1. chalcopyrite CuBS2, Ru incorporated on the Cu sublattice, 1 in 10: DFT (r2SCAN) calculated largest eigenvalue gap in the neighborhood of the Fermi level 0.573 eV, calculated energy separation between the highest filled and lowest empty states 0.573 eV; vs measured: undoped CuBS2 (I-42d): band gap 3.61 eV (powder, UV-Vis diffuse reflectance)
2. orthorhombic ordered GaSe0.75S0.25 (space group Pmc2_1, #26), As incorporated on the Se sublattice (site 3 of 3), 1 in 12: rev-vdW-DF2 calculated largest eigenvalue gap in the neighborhood of the Fermi level 0.573 eV, calculated energy separation between the highest filled and lowest empty states 0.000 eV
3. tetragonal AgIn5S4Se4 (space group P-42m, #111), P incorporated on the Se sublattice, 1 in 8: hybrid DFT (HSE06) (remark: doubtful: a missing or small moment may come from starting with too little spin, or none) calculated largest eigenvalue gap in the neighborhood of the Fermi level 0.694 eV, calculated energy separation between the highest filled and lowest empty states 0.000 eV, total magnetization of the cell 0.000 μB, maximum site-projected spin moment 0.000 μB
4. hexagonal Mg3BN3, Au incorporated on the B sublattice, 1 in 6: DD-RSH-CAM calculated largest eigenvalue gap in the neighborhood of the Fermi level 1.744 eV, calculated energy separation between the highest filled and lowest empty states 1.689 eV, total magnetization of the cell 2 μB, maximum site-projected spin moment 0.562 μB
5. rhombohedral ordered CdS0.125Se0.125Te0.75 (space group R3m, #160): hybrid DFT (HSE06) calculated largest eigenvalue gap in the neighborhood of the Fermi level 1.111 eV, calculated energy separation between the highest filled and lowest empty states 1.111 eV
6. α-B: TASK calculated largest eigenvalue gap in the neighborhood of the Fermi level 1.560 eV, calculated energy separation between the highest filled and lowest empty states 1.560 eV; vs measured: B (phase not stated): band gap 1.55 eV (298 K)
7. WMoS3Se (space group P-6m2): PBEsol0 calculated largest eigenvalue gap in the neighborhood of the Fermi level 1.494 eV, calculated energy separation between the highest filled and lowest empty states 1.494 eV
8. ilmenite LiNbO3: DD-r2SCANH calculated largest eigenvalue gap in the neighborhood of the Fermi level 6.512 eV, calculated energy separation between the highest filled and lowest empty states 6.512 eV; vs measured: LiNbO3 (ferroelectric, R3c): optical gap 3.78 eV (direct, optical absorption)
9. tetragonal ThNAt (space group P4/nmm, #129), neutral Th vacancy, 24-atom cell: HSE06+D3(BJ) calculated largest eigenvalue gap in the neighborhood of the Fermi level 2.256 eV, calculated energy separation between the highest filled and lowest empty states 0.000 eV, total magnetization of the cell 4 μB, maximum site-projected spin moment 0.576 μB
10. orthorhombic Zr2TiGeO8 (space group C222, #21), Nb incorporated on the Ti sublattice, 1 in 4: hybrid DFT (HSE06) (remark: doubtful: the result may owe much to the strain of another method's geometry) calculated largest eigenvalue gap in the neighborhood of the Fermi level 3.642 eV, calculated energy separation between the highest filled and lowest empty states 0.316 eV
11. rhombohedral BaTiO3, Mg incorporated on the Ba sublattice, 1 in 9: DFT (PBEsol) calculated largest eigenvalue gap in the neighborhood of the Fermi level 2.377 eV, calculated energy separation between the highest filled and lowest empty states 2.377 eV; vs measured: undoped BaTiO3 (tetragonal, P4mm): band gap 3.26 eV (298 K)
12. monoclinic Sr2ZnNSb (space group P2_1/m, #11), neutral Sb vacancy, 30-atom cell: hybrid DFT (HSE06) calculated largest eigenvalue gap in the neighborhood of the Fermi level 0.694 eV, calculated energy separation between the highest filled and lowest empty states 0.000 eV, total magnetization of the cell 1 μB, maximum site-projected spin moment 0.027 μB
13. monoclinic strontium niobium oxide (SrNb2O6) (space group C2/m, #12), Cl incorporated on the O sublattice (site 1 of 3), 1 in 18: DD-PBE0 calculated largest eigenvalue gap in the neighborhood of the Fermi level 3.503 eV, calculated energy separation between the highest filled and lowest empty states 2.348 eV, total magnetization of the cell 1 μB, maximum site-projected spin moment 0.763 μB; vs measured: undoped SrNb2O6 (P21/c): band gap 4.18 eV (powder, UV-vis diffuse reflectance absorption edge)
14. Ga6N3P2As (space group C222), S substituting for P, 1 in 4: hybrid DFT (HSE06) calculated largest eigenvalue gap in the neighborhood of the Fermi level 1.270 eV, calculated energy separation between the highest filled and lowest empty states 0.000 eV
15. tetragonal ordered Mg0.5Zn0.5TlF3 (space group P4/mmm, #123), In incorporated on the Tl sublattice, 25% In: DFT (PBEsol) calculated largest eigenvalue gap in the neighborhood of the Fermi level 2.745 eV, calculated energy separation between the highest filled and lowest empty states 2.745 eV
16. orthorhombic HfSnGe2O8 (space group Imm2, #44), neutral Hf-on-Ge antisite defect (site 1 of 2), 36-atom cell: HSE12s+SOC calculated largest eigenvalue gap in the neighborhood of the Fermi level 4.395 eV, calculated energy separation between the highest filled and lowest empty states 4.395 eV
17. trigonal ordered Ga0.875Al0.125Se0.625S0.375 (space group P3m1, #156): HISS calculated largest eigenvalue gap in the neighborhood of the Fermi level 2.243 eV, calculated energy separation between the highest filled and lowest empty states 2.243 eV
18. HfSn2Pt2S10 (space group P3m1), neutral S-on-Pt antisite (site 2 of 2), 45-atom cell: hybrid DFT (HSE06) calculated largest eigenvalue gap in the neighborhood of the Fermi level 0.863 eV, calculated energy separation between the highest filled and lowest empty states 0.863 eV
19. M-type LuTaO4, Cd incorporated on the Lu sublattice, 1 in 4: MVS calculated largest eigenvalue gap in the neighborhood of the Fermi level 4.742 eV, calculated energy separation between the highest filled and lowest empty states 0.000 eV
20. PdPbF6 (space group R-3), Br substituting for F, 1 in 24: vdW-DF-cx calculated largest eigenvalue gap in the neighborhood of the Fermi level 1.256 eV, calculated energy separation between the highest filled and lowest empty states 1.256 eV
21. monoclinic Pb4Cd3S5Te2 (space group Cm, #8), Cl incorporated on the S sublattice (site 2 of 5), 10% Cl: hybrid DFT (HSE06) calculated largest eigenvalue gap in the neighborhood of the Fermi level 1.137 eV, calculated energy separation between the highest filled and lowest empty states 0.000 eV
22. rhombohedral potassium sodium iron chloride (K3NaFeCl6) (space group R-3c, #167), Rb incorporated on the K sublattice, 1 in 12: sX-LDA (remark: doubtful: the cells may differ in a second way, such as a distortion that only some of them made, so their differences needn't come from the stated change) calculated largest eigenvalue gap in the neighborhood of the Fermi level 3.803 eV, calculated energy separation between the highest filled and lowest empty states 3.803 eV
23. orthorhombic indium gallium aluminum antimonide (In2GaAl3Sb6) (space group Pmm2, #25): WC calculated largest eigenvalue gap in the neighborhood of the Fermi level 0.415 eV, calculated energy separation between the highest filled and lowest empty states 0.415 eV
24. triclinic CuPbAsO4 (space group P-1, #2): GW (G₀W₀@r2SCAN) calculated largest eigenvalue gap in the neighborhood of the Fermi level 3.291 eV, calculated energy separation between the highest filled and lowest empty states 3.291 eV
25. orthorhombic KPO2F2 (space group Pnma, #62), neutral O self-interstitial, 24-atom cell: SCAN+rVV10 calculated largest eigenvalue gap in the neighborhood of the Fermi level 4.502 eV, calculated energy separation between the highest filled and lowest empty states 4.502 eV
26. Fr5AuBr4 (space group Fmmm), S substituting for Br (site 2 of 2), 1 in 12: hybrid DFT (HSE06) (remark: doubtful: the run may have ended in a false, metastable or unconverged electronic or spin state) calculated largest eigenvalue gap in the neighborhood of the Fermi level 1.685 eV, calculated energy separation between the highest filled and lowest empty states 0.799 eV
27. Sb3GaSe6 (space group Cmc21), I substituting for Se (site 1 of 4), 1 in 24: HSE06+D3(BJ) calculated largest eigenvalue gap in the neighborhood of the Fermi level 0.768 eV, calculated energy separation between the highest filled and lowest empty states 0.000 eV
28. Ga4Al4P7As (space group Cm), Si substituting for P (site 6 of 7), 1 in 21: TM calculated largest eigenvalue gap in the neighborhood of the Fermi level 1.318 eV, calculated energy separation between the highest filled and lowest empty states 0.000 eV
29. RbCaH3 (space group Pm-3m): hybrid DFT (HSE06) calculated largest eigenvalue gap in the neighborhood of the Fermi level 4.459 eV, calculated energy separation between the highest filled and lowest empty states 4.459 eV
30. triclinic BaBiBS4 (space group P-1, #2), In incorporated on the B sublattice, 1 in 6: hybrid DFT (HSE06) calculated largest eigenvalue gap in the neighborhood of the Fermi level 2.520 eV, calculated energy separation between the highest filled and lowest empty states 2.520 eV; vs measured: undoped BaBiBS4 (C2/m): band gap 2.34 eV (experimental value quoted from Geng et al.)
31. orthorhombic CsKMgPb intermetallic (space group Ama2, #40), Na incorporated on the K sublattice, 1 in 8: GW (G₀W₀@r2SCAN) calculated largest eigenvalue gap in the neighborhood of the Fermi level 0.221 eV, calculated energy separation between the highest filled and lowest empty states 0.221 eV
32. SnPtO4, sheet: hybrid DFT (HSE06) calculated largest eigenvalue gap in the neighborhood of the Fermi level 3.837 eV, calculated energy separation between the highest filled and lowest empty states 3.837 eV